With DFT-r2SCAN, we obtain for orthorhombic Pt3Si an E_f of -0.53 eV atom⁻¹. Experiment gives Pt3Si (phase not stated) a formation enthalpy of -210.9 kJ/mol. Calculations on K3Ag3Sb2 (R-3m, no. 166) with r2SCAN+rVV10 yield an exothermicity of the O2 uptake reaction of 6.00 eV per molecule and a first-step gravimetric O2 capacity of 3.5 %. With DFT-HSE06, we obtain for Cu2BeBr4 (I-42m, no. 121) a calculated min. direct gap of 3.62 eV. With r2SCAN+rVV10, we obtain for RbAuSeO4 (P21/m, no. 11) a total magnetic moment per atom of 0.00 μ_B/atom. With r2SCAN+U, we obtain for Rb2FeF5 (P4/mmm, no. 123) a volume of 19.1 Å³/atom. When Rb2FeF5 (Pnma) is measured, the volume is 16.48 Å³/atom (diffraction). Calculations on KBaRuO4 (P4/nmm, no. 129) with DFT-r2SCAN yield a maximum local magnetic moment of 1.27 μ_B, a magnetic polarization J of 0.00 T and a ferromagnetic stabilization energy relative to the lowest competing magnetic order of -78 meV per magnetic atom. With DFT-PBE, we obtain for La4Zr3O12 (P1, no. 1) a density of 5.93 g/cm^3 and an E_coh of 7.27 eV atom⁻¹. Calculations on Be3H4Cl2 (C2, no. 5) with DFT-HSE06 yield a calculated Eg of 6.69 eV.